crystal  space group  system  functional  remark  result  experiment
1T-SnSe₂  -  cobalt atom occupying a tin lattice site, 1 out of 9  r²SCAN0  -  largest atomic spin magnetic moment 0.527 Bohr magnetons  -
MgTiZn2  Fm-3m  (110) surface, 11.1 Å film  r²SCAN+D3(BJ)  -  electronic DOS in a window of about ±0.2 eV centered on the Fermi energy 0.592 states/eV per atom  -
GeO₂  Pna2₁  (100) face, slab thickness = 5.2 Å  PBEsol  -  electron affinity (EA) 4.6 eV  -
lithium tin sulfide Li₂SnS₃  C2/c  neutral sulfur self-interstitial, 24-atom simulation cell  HSE06  -  calculated widest gap in the density of states around EF 1.883 eV; calculated highest occupied to lowest unoccupied eigenvalue gap 1.883 eV  undoped Li2SnS3 (C2/c): band gap 2.38 eV
intermetallic PtPd₂Au  R-3m  (11-20) face, slab thickness = 11.1 Å  r²SCAN+SOC  doubtful: it includes the strain energy of another functional's geometry  surface energy per unit area 1.7 J/m²  -
SiSn  Pmna  (100) face, slab thickness 8.3 Å, H-passivated  PBEsol  -  VBM depth below vacuum 4.5 eV  -
SrGe₂As₂  R-3m  atomically thin sheet, number of layers: 2  LDA  -  VBM depth below vacuum 4.2 eV  -
intermetallic Y₆CoBi₂  P-62m  -  PBEsol+DMFT  -  maximum long-time d-shell magnetic moment in the paramagnetic phase 0.232 Bohr magnetons; maximum instantaneous local moment of a d shell 1.494 Bohr magnetons; quasi-particle mass in units of the bare band mass 1.070  -
magnesium cadmium mercury telluride MgCd₂HgTe₄  Pm  sulfur atom occupying a tellurium lattice site (next to 1 Cd, 2 Hg and 1 Mg), 1 out of 16  HSE06  doubtful: it includes the strain energy of another functional's geometry  energy of substitution -0.1 eV  -
intermetallic Pt₃Cu  C2/m  neutral nitrogen interstitial, in the platinum-rich limit, using a cell of 36 atoms  r2SCAN  -  energy of formation 2.5 eV  -
yttrium palladium zinc germanide YPdZnGe₂  I-4m2  copper atom occupying a palladium lattice site, 1 out of 5  r2SCAN  -  lattice parameter along the a axis 4.097 Å; lattice parameter c 10.65 Å; doped-site bond distance d_avg, averaged over the 4 nearest neighbours 2.452 Å; relative change in volume per atom -0.557 %  -
scandium silver fluoride ScAgF₄  P2₁/c  (110) face, slab thickness = 9.7 Å  PBEsol  -  VBM depth below vacuum 6.6 eV  -
intermetallic Ti₄TaMn  C2/m  (010) face, slab thickness = 8.9 Å  r2SCAN  -  surface energy per unit area 2.2 J/m²  -
SrCu2AsSb  P4/nmm  (100) surface, 6.6 Å film  r²SCAN+SOC  -  electron work function 4.1 eV  -
Mg₃Cd₃S₄Te₂  P3m1  antimony atom occupying a tellurium lattice site (next to 3 Cd and 1 Mg), 1 out of 8  HSE06  doubtful: it includes the strain energy of another functional's geometry  energy of substitution 1.7 eV  -
Li₃Ta₂NbCo₃Al₃  Imm2  -  r2SCAN  -  ΘD (elastic) 523.4 K  -